Formula & Symmetry & System & Method & Remark & Result & experimental value \\
\hline
cubic SiGe₂P₄ & Fd3̄m, No. 227 & - & MACE-MPA-0 (machine-learned potential) & - & bulk modulus 82 GPa & - \\
tetragonal SrTi₂Ir₃ & P4/mmm, No. 123 & constrained to the LaTi₂Ir₃ lattice & SevenNet-l3i5 (machine-learned potential) & without LO-TO splitting & top optical phonon 271 cm-1 & - \\
RbNa2H2F & I4/mmm & - & rSCAN & - & volume 18.0 Å³/atom & - \\
LaPdAuAg & R3m & - & HSE03 & - & calculated band gap 0.00 eV & - \\
rhombohedral Rb₃Na₃As₂ & R3̄m, No. 166 & - & GGA-PBEsol & - & volume 36.5 Å³/atom & - \\
triclinic K₃LuBrCl₅ & P1, No. 1 & - & HISS & without LO-TO splitting & top optical phonon 267 cm-1 & - \\
tetragonal WMoN & P4/nmm, No. 129 & - & SevenNet-0 (machine-learned potential) & - & lowest optical phonon at the zone centre (negative if imaginary) 72.14 cm⁻¹ & - \\
AlB2PAs2 & Imm2 & - & PET-MAD-S 1.6 (machine-learned potential) & - & shear modulus (Hill average) 79.19 GPa; Young's modulus (Hill average) 189.3 GPa; Poisson's ratio (Hill average) 0.196; Vickers hardness (empirical estimate) 11.96 GPa; longitudinal speed of sound in a polycrystal 7.190 km/s; transverse speed of sound in a polycrystal 4.423 km/s & - \\
YIn2S3 & P-3m1 & - & WC & - & volume 23.9 Å³/atom & - \\
monoclinic Sr₃Ca₃Pt₃Ag₂Au & C2, No. 5 & - & HSE06 & - & density of states within about 0.4 eV of the Fermi level 0.340 states/eV per atom & - \\
rhombohedral Tl₆WO₁₂ & R3̄, No. 148 & constrained to the Sc₆WO₁₂ lattice & HSE06 & - & calculated smallest direct gap 2.222 eV & - \\
orthorhombic MgCd₂Se₂Te & Cmc2₁, No. 36 & - & LDA & doubtful: it includes the strain energy of another functional's geometry & energy of formation -0.67 eV/atom & - \\
monoclinic Te₄O₄SeS₃ & Cm, No. 8 & - & rVV10 & - & mean electron mass 0.26 m_e & - \\
tetragonal LaZnAl & P4/nmm, No. 129 & - & PET-OMAD-S (machine-learned potential) & - & volume 22.0 Å³/atom & - \\
tetragonal LaPdGeC & P4/nmm, No. 129 & - & rev-vdW-DF2 & - & volume 18.3 Å³/atom & - \\
Cs₂NaFeCl₆ double perovskite & Fm3̄m, No. 225 & - & B1WC & - & volume 27.0 Å³/atom & volume 27.64 Å³/atom (300 K, diffraction) \\
cubic ScNi₄Cu & F4̄3m, No. 216 & P = 6 GPa & HSE06 & - & lowest optical phonon at the zone centre (negative if imaginary) 122.5 cm⁻¹ & - \\
tiemannite (HgSe) & - & - & r²SCAN & - & volume 29.6 Å³/atom & volume 28.07 Å³/atom (diffraction) \\
orthorhombic LaSc₂AlN₄ & Pmmm, No. 47 & - & GGA-PBEsol & - & calculated band gap 0.00 eV & - \\
tetragonal MgZnTe₂ & I4̄2d, No. 122 & - & LDA & - & lowest optical phonon at the zone centre (negative if imaginary) 48.48 cm⁻¹ & - \\
Sc6Ir3Cu2Ag & Immm & - & HSE06 & - & density of states within about 0.4 eV of the Fermi level 0.466 states/eV per atom; energy of mixing from Sc2IrCu and Sc2IrAg in the Fm-3m structure 0.902 meV/atom & - \\
tetragonal PdCo₈ & I4/mmm, No. 139 & +1% isotropic strain within the (001) plane & SevenNet-0 (machine-learned potential) & - & lowest optical phonon at the zone centre (negative if imaginary) 106.6 cm⁻¹ & - \\
hexagonal Ti₄CdC₂P & P6̄m2, No. 187 & - & HSE06 & without LO-TO splitting & top optical phonon 618 cm-1 & - \\
cubic Fr₂KYI₆ & Fm3̄m, No. 225 & - & GGA-PBEsol & - & mean electronic relative permittivity 3.464; long-wavelength refractive index (mean over directions) 1.861; birefringence (extraordinary less ordinary index) 0.000 & - \\